Calculated properties

Calculations on orthorhombic MgVO$_{3}$ [Cmcm] with TM yield an average volume per atom of 14.0 Å³ per atom. In experiments on MgVO3 (Cmmm), the volume is 13.88 Å³/atom (diffraction).

With evGW0@r²SCAN, we obtain for orthorhombic CsSr$_{2}$BiO$_{5}$ [Immm] a photon energy at which the absorption coefficient reaches 10 μm⁻¹ of 4.271 eV, a R(589 nm) of 10.18 %, a n at 589 nm of 1.937, an extinction coefficient κ (λ = 589 nm) of 0.000, a n at 193 nm of 2.135 and an extinction coefficient κ (λ = 193 nm) of 0.170.

Calculations on InAl7Pd2Ce [Cm] with HSE06 yield an electronic density of states near the Fermi level (within about 0.4 eV) of 0.175 states/eV per atom, a DOS spin polarization near E$_{F}$ of -0.12 % and a largest on-site spin moment of 0.989 Bohr magnetons.

With MS0, we obtain for a neutral vacant S site ($\mathrm{Vac_{S}}$) (site 2 of 2) in rhombohedral Y$_{8}$CSe$_{3}$S$_{4}$ [R-3m] (32-atom supercell) an electronic density of states near the Fermi level (within about 0.4 eV) of 0.363 states/eV per atom.

Calculations on the (100) orthorhombic ordered Ge$_{0.5}$Si$_{0.5}$C surface [Ama2] (5.3 Å thin film) with HSE06 yield a valence band maximum below the vacuum level of 5.16 eV.

With HSE06, we obtain for triclinic ordered BeAl$_{0.5}$Ga$_{0.5}$SiN$_{3}$ [P1] a formation energy of -1.23 eV atom⁻¹.

Calculations on the (001) surface of BaAg4Sb2 [P42/mnm] (11.2 Å film) with HSE06 yield an E$_{vac}$ − E$_{F}$ of 4.12 eV.

With HISS+SOC, we obtain for the (100) tetragonal RbMgAgTe$_{2}$ surface [I-4m2] (13.4 Å thin film) a CBM depth below vacuum of 2.48 eV.

With GGA-PBEsol, we obtain for RhCu3Al6 [P3m1] an average volume per atom of 14.7 Å³ per atom.

With HSE06+D3, we obtain for monoclinic ordered MoS$_{1.5}$Te$_{0.5}$ [Cm] an average volume per atom of 19.5 Å³ per atom.

With r²SCAN, we obtain for the (110) chalcopyrite BeGeAs$_{2}$ surface (15.3 Å thin film) a valence band maximum below the vacuum level of 5.22 eV.

Calculations on the (101) surface of Ir2Rh [P4/mmm] (10.5 Å film) with r²SCAN+SOC yield an electronic density of states near the Fermi level (within about 0.2 eV) of 1.138 states/eV per atom.

Calculations on MgAg2SiTe4 [I-42m] with r²SCAN yield a unit-cell edge length a of 6.314 Å and a cell length c of 12.56 Å.

With GGA-PBEsol, we obtain for cubic RhCoZnAl [F-43m] an electronic density of states near the Fermi level (within about 0.2 eV) of 0.462 states/eV per atom, an average electron speed at the Fermi level of 4.749 10⁵ m/s, a G$_{Hill}$ of 97.27 GPa, a VRH Young's modulus of 250.8 GPa, a single-crystal elastic constant C11 of 289.4 GPa and a single-crystal elastic constant C12 of 152.4 GPa.

Calculations on the (100) tetragonal YCoSi surface [P4/nmm] (5.9 Å thin film) with r²SCAN+rVV10 yield a calculated electronic band gap of 0.00 eV.

Calculations on HgZnSe2 [I-42d] with HSE06 yield a calculated widest band gap in the vicinity of the Fermi level of 0.955 eV and a calculated occupied-unoccupied gap of 0.955 eV.

With r²SCANh, we obtain for an O atom occupying a F lattice site ($\mathrm{O_{F}}$) in scheelite-type LiScF$_{4}$ (1 out of 16) a calculated occupied-unoccupied gap of 3.747 eV, a net spin magnetization integrated over the cell of 1 Bohr magnetons and a largest on-site spin moment of 0.836 Bohr magnetons.

With PBEsol+D3, we obtain for tetragonal Na$_{2}$HgSnSe$_{4}$ [I-4] a calculated widest band gap in the vicinity of the Fermi level of 1.119 eV and a calculated occupied-unoccupied gap of 1.119 eV.

With r²SCAN, we obtain for a B atom occupying a Ge lattice site ($\mathrm{B_{Ge}}$) (site 2 of 4) in orthorhombic SnGe$_{5}$ [C222$_{1}$] (1 out of 20) a unit-cell edge length a of 5.757 Å, a cell length b of 17.19 Å, a cell length c of 5.744 Å, an average distance from the dopant site to its 4 nearest neighbors of 2.145 Å and a relative change in mean atomic volume of -4.224 %.

With BEEF-vdW, we obtain for trigonal In$_{3}$Cu$_{2}$Co$_{2}$Sb$_{3}$ [P3m1] an electronic density of states near the Fermi level (within about 0.2 eV) of 0.470 states/eV per atom.

With HSE06, we obtain for a Ta atom occupying a Nb lattice site ($\mathrm{Ta_{Nb}}$) in tetragonal HfNb$_{2}$Mo$_{3}$ [P4/mmm] (1 out of 8) (remark: doubtful: it includes the strain energy of another functional's geometry) a substitution energy of -0.11 eV.

With GGA-PBEsol, we obtain for Cr2Hf2C3 [C2/m] a bulk modulus B$_{0}$ of 232 GPa.

With MACE-MPA-0 (machine-learned potential), we obtain for Fe2RuCo5Ni2 [Cm] an average volume per atom of 11.5 Å³ per atom.

Calculations on the (100) tetragonal Ag$_{3}$In surface [I4/mmm] (4.2 Å thin film) with GGA-PBEsol (remark: doubtful) yield an electronic density of states near the Fermi level (within about 0.2 eV) of 0.306 states/eV per atom.